Computed values

CrAgTe2 in R3m | r²SCAN+rVV10 | energy of formation -0.28 eV/atom
OsRuLi4O7 in P1 | DFT (r2SCAN) | energy of formation -1.66 eV/atom
Cr2BaF6 in I4122 | r²SCAN+U | energy of formation -3.11 eV/atom
Gd2Ni2Al in Immm | DFT (r2SCAN) | energy of formation -0.47 eV/atom
BiCdBaSb in I4/mmm | DFT (r2SCAN) | energy of formation -0.74 eV/atom
Ti3Te in Pm-3n | DFT (r2SCAN) | energy of formation -0.37 eV/atom
CoTi in Pm-3m | DFT (PBEsol) | energy of formation -0.40 eV/atom; vs experiment: formation enthalpy = -82.6 kJ/mol (298 K, direct synthesis calorimetry)
Pb8Te7I2 in Cm | DFT (PBEsol) | energy of formation -0.38 eV/atom
MnZnGe in Pnma | DFT (r2SCAN) | energy of formation -0.01 eV/atom
Th2Pt5In4 in I4/mmm | DFT (r2SCAN) | energy of formation -0.78 eV/atom
Tl2AgAsS4 in C2/c | r²SCAN+rVV10 | energy of formation -0.26 eV/atom
Fe2MnCa2O8 in C2 | r²SCAN+U | energy of formation -2.13 eV/atom